DFT results

We ran TM on YSb (P6_3/mmc, no. 194) and found that its volume is 28.6 Å³ per atom. When YSb (Fm-3m) is measured, the volume is 29.28 Å³/atom (diffraction).

When CaCd2ZnTe4 (R3m, no. 160) is calculated with SCAN+rVV10, the volume is 34.8 Å³ per atom.

When BaSr3Ni4Si4 (I4mm, no. 107) (under 1 GPa) is calculated with r2SCAN (remark: without LO-TO splitting), the top optical phonon is 364 cm⁻¹.

When SbAsS2F2 (Pmn2_1, no. 31) is calculated with LDA, the mean electron mass is 0.47 electron masses.

When Hf2ReS3Te3 (P3m1) is calculated with r2SCAN+rVV10 (remark: without LO-TO splitting), the top optical phonon is 326 cm⁻¹.

When Rb2CaMgF6 (Fm-3m, no. 225) is calculated with SevenNet-l3i5+D3(BJ) (machine-learned potential), the bulk modulus is 59 GPa.

When In3NAs2 (P3m1, no. 156) (uniaxial [0001] strain of -1.5%) is calculated with PBEsol, the density of states within about 0.2 eV of the Fermi level is 0.126 states/eV per atom, the energy relative to the unstrained cell is 1.818 meV/atom and the uniaxial stress, positive in tension is -1.577 GPa.

We ran LDA on NaCaP (P-62m, no. 189) and found that its elastic Debye temperature is 455.3 K.